First-principles data

formula  space group  system  experiment  functional  remark  result
Ba2PtCuSb2  P-6m2, hexagonal  neutral copper-site vacancy, 24-atom host supercell  -  r2SCAN  -  density of states N(E) averaged over approximately EF ± 0.4 eV 0.442 states/eV per atom
europium dicarbide (EuC2)  I4/mmm, tetragonal  -  EuC2 (C2/c): volume 18.70 Å³/atom (298 K, diffraction)  PBEsol  -  atomic volume 15.5 Å³/atom
Pb5Sn2S7  P-1  (010) surface, 13.0 Å film  -  SOGGA  doubtful: it includes the strain energy of another functional's geometry  surface energy σ 0.31 J/m²
In2SeS  Imm2, orthorhombic  2D sheet, 1L  -  r2SCAN+D3(BJ)  -  ionization potential (IP) 6.41 eV
Pd3NiZn2  Cmmm  (010) surface, 12.7 Å film  -  PET-OMat-S (machine-learned potential)  -  surface energy σ 1.31 J/m²
Sc5As3  P63/mcm, hexagonal  neutral arsenic-site vacancy, 32-atom host supercell  -  MS1  -  density of states N(E) averaged over approximately EF ± 0.4 eV 0.796 states/eV per atom
La5As4Bi  I4/mmm, tetragonal  -  -  PBEsol  -  bulk modulus K 66 GPa
CaMg2Y3  P4/mmm  Li substituting for Mg, 1 in 8  -  r2SCAN  -  substitution energy E_sub 0.56 eV
InGa6AlN8  P3m1  neutral Ga vacancy (site 1 of 6), 48-atom cell  -  r2SCAN  -  average outward displacement of the defect's nearest neighbors 0.208 Å; largest displacement of a host atom 0.298 Å
Ni4Au2Si7  C2/m, monoclinic  (001) facet, 7.5 Å thin film  -  PBEsol  -  WF 5.05 eV
MgTiTa2O8  C2  neutral O vacancy (next to 1 Ta and 1 Ti), 24-atom cell, from the pure elements  -  SCAN+rVV10  doubtful: it includes the strain energy of another functional's geometry  E_f 5.64 eV
MgVI4  R-3m, rhombohedral  barium substituting for magnesium, 1 out of 4  -  HSE06+D3(BJ)  doubtful: it includes the strain energy of another functional's geometry  substitution energy E_sub -1.08 eV
Sr2Ca2Mg  I4/mmm  (110) surface, 5.9 Å film  -  optB88-vdW  doubtful: it includes the strain energy of another functional's geometry  surface energy σ 0.46 J/m²
Zr2Ni3Sn2  R3m, rhombohedral  -  -  r2SCAN+rVV10  doubtful: it includes the strain energy of another functional's geometry  ΔHf -0.59 eV per atom
CeTeCl  -  slab cut parallel to the (001) plane, thickness of about 8 Å, with substitution of the outermost Te by S  -  HSE06  doubtful  electron affinity χ 3.84 eV
RuPb8  P-62m  -  -  vdW-DF2  -  density of states N(E) averaged over approximately EF ± 0.4 eV 0.679 states/eV per atom
ZnIn2SnAs4  I-42m, tetragonal  cadmium substituting for zinc, 1 out of 4  -  PBE0  -  computed width of the largest electronic gap close to EF 1.001 eV; computed E_LUMO − E_HOMO 1.001 eV
RaTe  Fm-3m  (001) surface, 10.7 Å film  -  r2SCAN  -  ionization potential (IP) 4.39 eV
zirconium germanate (ZrGeO4)  I41/a, tetragonal  (101) facet, 13.3 Å thin film  -  HSE06  -  ⟨dNN⟩ 1.816 Å; film thickness measured between the outermost atomic centers 12.68 Å; minimum interatomic distance 1.715 Å
CoAg2Cu3  P-3m1, trigonal  -  -  r2SCAN  -  density of states N(E) averaged over approximately EF ± 0.2 eV 0.412 states/eV per atom; electron spin polarization in an energy window around EF -34.77 %; largest atomic spin magnetic moment 2.030 μ_B
Sn2Ge2STe3  R3m  In substituting for Sn (3-fold site), 1 in 8  -  r2SCAN  -  unit-cell parameter a 4.227 Å; lattice parameter c 44.05 Å; average nearest-neighbor distance at the 3-coordinate dopant site 2.936 Å; ΔV_atom/V_atom -1.059 %
HfSn2SiO8  Immm, orthorhombic  -  -  PBEsol  -  effective mass of electrons 0.30 mₑ
Ag2HgSiS3Se  Cm, monoclinic  iron substituting for silicon, 1 out of 4  -  r2SCAN  doubtful: the moment doesn't fit the electron count, so bands are partly filled on this k-mesh  M_tot per cell 4.335 μ_B; largest atomic spin magnetic moment 3.523 μ_B
MnCo6P4  P-6m2, hexagonal  -  -  r2SCAN  doubtful  C44 96.68 GPa; Poisson's ratio from the Hill-averaged bulk and shear moduli 0.288